Computed values

PET-OMat-S (machine-learned potential) predicts that CoNiRhSe4 in Cm, #8 has a bulk modulus of 85 GPa.

r2SCAN predicts that Mn3Pd4In in I4/mmm, #139 (P = 2 GPa) (remark: not the ground state) has a mean atomic volume of 15.4 Å^3/atom.

HSE06 gives ZnGa2Se4 in Fd-3m, #227 (uniaxial strain ε = -4.5% along [110]) a theoretical band-gap energy of 1.10 eV. In experiments on unstrained ZnGa2Se4 (phase not stated), the band gap is 2.2 eV (298 K, approximate value).

r2SCAN predicts that TaNi3AlGa in Pmmm, #47 has an average DOS within approximately ±0.4 eV of the Fermi level of 0.652 states/eV per atom.

r2SCAN gives ZrPdAg in I4mm a theoretical band-gap energy of 0.00 eV.

HSE06+D3 gives CAl4Cl6O in R3m a mean atomic volume of 27.4 Å^3/atom.

GW (G0W0@PBE) gives cubic SrCl2 a theoretical minimum direct band gap of 8.037 eV. Experiment gives it a band gap of 7.5 eV (Cl K and L2).

PBEsol+SOC predicts that rock salt CoO (remark: not the ground state) has an average DOS within approximately ±0.2 eV of the Fermi level of 1.979 states/eV per atom, a largest atomic spin magnetic moment of 2.357 μB and a maximum on-site orbital magnetic moment (absolute value) of 0.176 μB. Measurements on it find an ordered moment of 3.8 μB (rock salt, for Co).

HSE06 gives ordered Mg0.25Cd0.75Se0.25S0.25Te0.5 in Cm, #8 a mean atomic volume of 30.3 Å^3/atom.

HSE06 gives LuMn2Sn2 in I4/mmm, #139 (-3% (100) biaxial strain) (remark: not the ground state) a net spin moment of 0.00 μB/atom.

r2SCAN+rVV10 gives Yb2O2S in P-3m1, #164 (P = 12 GPa) a mean atomic volume of 14.2 Å^3/atom.

r2SCAN predicts that MoNiCuAl in P4mm, #99 (+2% biaxial strain in (100), no Poisson relaxation) has a theoretical band-gap energy of 0.00 eV.

HSE06 predicts that MnFeCo3PtNi2 in P2/m, #10 (+2.4% (001) biaxial strain) has an average DOS within approximately ±0.2 eV of the Fermi level of 0.299 states/eV per atom, a spin polarization ratio near the Fermi energy of -37.62 % and a largest atomic spin magnetic moment of 3.914 μB.

mTASK gives Na2TlNbO4 in I-42m, #121 (+2% biaxial strain in (110), no Poisson relaxation) a me* of 0.77 m_e.

r2SCAN gives ordered BaZnSe1.5S0.5 in P1, #1 a formation energy from the elements of -1.53 eV per atom.

r2SCAN gives PbTi3O7 in P21/m (-3% uniaxial strain along [100]) a theoretical minimum direct band gap of 2.707 eV.

mBEEF predicts that Ca2Au4GaGe3 in P-4m2, #115 (P = 4 GPa) (remark: doubtful: the average over energy may be far from the value at the Fermi level itself, and can even change the other way) has an average DOS within approximately ±0.2 eV of the Fermi level of 0.380 states/eV per atom.

MS1 predicts that Hf2TaS2Se4 in P3m1, #156 (remark: doubtful: it includes the strain energy of another functional's geometry) has a formation energy from the elements of -1.19 eV per atom.

PBEsol predicts that SrTiNiAs2 in I-4m2, #119 has an average DOS within approximately ±0.4 eV of the Fermi level of 0.407 states/eV per atom.

MACE-MPA-0 (machine-learned potential) predicts that NbAs2 in Pa-3 has a mean atomic volume of 21.8 Å^3/atom. Experiment gives NbAs2 (C2/m) a volume of 18.01 Å³/atom (295 K, diffraction).

MACE-MPA-0 (machine-learned potential) predicts that InNi8CuSn2 in P3m1, #156 has a formation energy from the elements of -0.07 eV per atom.

WC predicts that Y2AlSi in Amm2 has a formation energy from the elements of -0.73 eV per atom.

SOGGA predicts that Sc6C in P-31m, #162 has a mean atomic volume of 21.4 Å^3/atom.

PBEsol gives Hg3AsCl3 in Pm a formation energy from the elements of -0.44 eV per atom.